First-principles data

Compound & Space group & System & Method & Remark & Result & expt. \\
\hline
TaZrC (110) surface & C2/m & 6.1 Å thick film & r2SCAN+SOC & - & surface energy σ 2.88 J m-2 & - \\
Al$_2$CuPd & P4/mmm & - & optB88-vdW & - & DOS within ~0.4 eV of E$_F$ 0.206 states/eV per atom & - \\
MoB-type tungsten monoboride (100) surface & - & 4.7 Å thick film & HSEsol & - & DOS within ~0.2 eV of E$_F$ 0.389 states/eV per atom & - \\
Cu$_5$PdY$_6$ & Cmmm & platinum incorporated on the copper sublattice (Pt$_{\mathrm{Cu}}$) (site 2 of 3), substitution level 1/15 & HSE06 & - & DOS within ~0.4 eV of E$_F$ 0.538 states/eV per atom & - \\
NiPtCoFe & I$\bar{4}$m2 & - & HISS & doubtful: the cells may be in different spin or electronic states, so their differences needn't come from the stated change & net spin moment 1.60 Bohr magnetons per atom & Fe0.25Co0.25Ni0.25Pt0.25 (alloy, Fm-3m): saturation moment per atom = 1.464 μB (magnetization isotherm at 50 K) \\
Mn5Si3-type Zr$_5$Si$_3$ & - & iron incorporated on the silicon sublattice (Fe$_{\mathrm{Si}}$), substitution level 1/12 & r2SCAN & - & DOS within ~0.4 eV of E$_F$ 0.574 states/eV per atom; electron spin polarization in an energy window around E$_F$ 0.59 %; total magnetization of the cell 2.633 μ_B; maximum spin magnetic moment on a single atom 2.706 μ_B & - \\
pentamagnesium digallide (Mg$_5$Ga$_2$) & C2/c & cadmium incorporated on the gallium sublattice (Cd$_{\mathrm{Ga}}$), substitution level 1/8 & PBEsol & - & energy of substitution 0.27 eV & - \\
TiNbCN & P4mm & neutral Ti vacancy (next to 5 C and 1 N), 32-atom cell & PBEsol & - & DOS within ~0.4 eV of E$_F$ 0.355 states/eV per atom & - \\
ordered Si$_{0.5}$Ge$_{0.25}$Sn$_{0.25}$ (010) surface & Fmm2 & 14.5 Å thick hydrogen-passivated film & HSE06 & - & calculated E$_{gap}$ 0.96 eV & - \\
CoTiGeSi (100) surface & Pmn2$_1$ & 3.8 Å thick film & r2SCAN & - & ⟨d$_{NN}$⟩ 2.343 Å; extent of the slab's atomic coordinates along the surface normal 2.513 Å; shortest interatomic contact 2.263 Å & - \\
ordered In$_{0.375}$Ga$_{0.125}$Al$_{0.5}$N & Cm & neutral missing aluminum atom (v$_{\mathrm{Al}}$) (site 3 of 4), supercell size: 32 atoms & optPBE-vdW & doubtful: the moment doesn't fit the electron count, so bands are partly filled on this k-mesh & total magnetization of the cell 2.617 μ_B; maximum spin magnetic moment on a single atom 0.459 μ_B & - \\
YRh2B2C & I4/mmm & (100) surface, 7.5 Å film & PBEsol & - & DOS within ~0.2 eV of E$_F$ 0.357 states/eV per atom & - \\
Ga3AlN4 & R3m & C substituting for N (site 4 of 4), 1 in 16 & HSE06 & - & calculated width of the largest electronic gap close to E$_F$ 2.480 eV; calculated HOMO-LUMO energy gap ΔE$_{HL}$ 0.000 eV; total magnetization of the cell 1 μ_B; maximum spin magnetic moment on a single atom 0.335 μ_B & Al0.25Ga0.75N (alloy, amorphous): optical gap = 4.1 eV (film, from transmission cutoff near 300 nm, UV-visible transmission) \\
TiV2Mn & Immm & neutral V-on-Mn antisite, 36-atom cell, from the pure elements & PET-OMat-S (machine-learned potential) & - & formation energy 1.01 eV & - \\
CrCu$_2$Na$_2$Te$_4$ (010) surface & C2/m & 7.9 Å thick film & r2SCAN & - & ⟨d$_{NN}$⟩ 2.688 Å; extent of the slab's atomic coordinates along the surface normal 7.184 Å; shortest interatomic contact 2.510 Å & - \\
K$_5$HBr$_4$ (100) surface & I4/mmm & 9.2 Å thick film & r2SCAN & - & surface energy σ 0.24 J m-2 & - \\